First-principles data

With LDA, we obtain for Pt2PAsSe6 (Cm) a computed band gap of 0.0 eV.
Calculations on PbSnP2 (#160) with r2SCAN+D3(BJ) yield a computed band gap of 0.8 eV.
Calculations on delta-rubidium triiodoplumbate with RPBE yield a computed band gap of 2.5 eV.
With GLLB-SC, we obtain for t-hafnium dioxide a computed band gap of 7.8 eV. Experimentally, HfO2 (phase not stated) has a band gap of 5.8 eV.
With HSE06@PBE, we obtain for a sheet of ZrS2 (+1.2% uniaxial strain in its plane, at right angles to a shortest lattice vector) a computed band gap of 2.1 eV.
With PBE, we obtain for W3ReFe8 (#156) (remark: doubtful) a computed band gap of 0.0 eV.
Calculations on Sn2S3Se (P3m1) with GW (G0W0 from PBE) yield a computed band gap of 1.5 eV.
With HSE06@PBE, we obtain for PbFCl (#216) (lattice parameters set to BaFCl values) a computed band gap of 5.0 eV. When unstrained PbFCl (P4/nmm) is measured, the band gap is 5.2 eV (single crystal, reflection spectroscopy).
With HSE06@PBE, we obtain for ordered NaTa0.5Nb0.5O3 (#146) ((0001) plane strained biaxially by +2%, remaining dimensions unchanged) a computed band gap of 6.1 eV.
Calculations on ordered SrZr0.5Ti0.5O3 (#225) with PBE yield a computed band gap of 2.4 eV.
Calculations on FeCo2Pd (P2/m) with PBEsol yield a computed band gap of 0.0 eV.
With PBEsol, we obtain for PdCoSe2 (#166) (under biaxial strain of -2.4% in the (0001) plane) a computed band gap of 0.0 eV.
With LDA, we obtain for ordered Ba0.5Ca0.5HfO3 (#123) (lattice parameters set to BaPbHf2O6 values) a computed band gap of 3.4 eV.
With HSE06@PBE, we obtain for ordered AlP0.5As0.5 (#8) a computed band gap of 2.1 eV.
Calculations on Fe2CoNi (P4/mmm) (-0.75% biaxial strain in the (001) plane) with PBE yield a computed band gap of 0.0 eV.
With HSE06@PBE, we obtain for silicon(IV) oxide (SiO2) (#70) (ε_[001] = +3.6%, uniaxial) a computed band gap of 7.4 eV. As measured, unstrained SiO2 (phase not stated) has a band gap of 9.0 eV (300 K).
Calculations on wurtzite GaP (P63mc) with GW (G0W0 from PBE) yield a computed band gap of 2.1 eV. In experiments on GaP (P63mc), the band gap is 2.19 eV (nanostructure, film, 10 K, photoluminescence excitation).
With PBEsol, we obtain for a freestanding sheet of aluminium monoselenide (AlSe) (uniaxial strain εxx = +0.75%, x ∥ shortest lattice vector) a computed band gap of 1.5 eV.
Calculations on ZrW2N3 (I4/mmm) (on the lattice of ZrV2N3) with r²SCAN yield a computed band gap of 0.0 eV.
With PBEsol0, we obtain for ordered CsPbCl1.5I0.5Br (#25) a computed band gap of 3.0 eV.
With HSE06@PBE, we obtain for Ta2O5 (Cmmm) a computed band gap of 3.9 eV. When Ta2O5 (Amm2) is measured, the band gap is 4.0 eV (powder, diffuse reflectance).
With GW (G0W0 from PBE), we obtain for Si3Ge2Sn (#156) ((0001) plane strained biaxially by +1%, remaining dimensions unchanged) a computed band gap of 0.5 eV.
Calculations on Al5PAs2Sb2 (R3m) (on the lattice of Ga5PAs2Sb2) with revTPSS yield a computed band gap of 0.6 eV.
Calculations on cubic Ag2O (Pn-3m) with PBE+D3(BJ) (remark: doubtful: so small a gap may close between the k-points) yield a computed band gap of 0.1 eV. Measurements on it find a band gap of 1.46 eV (p-type).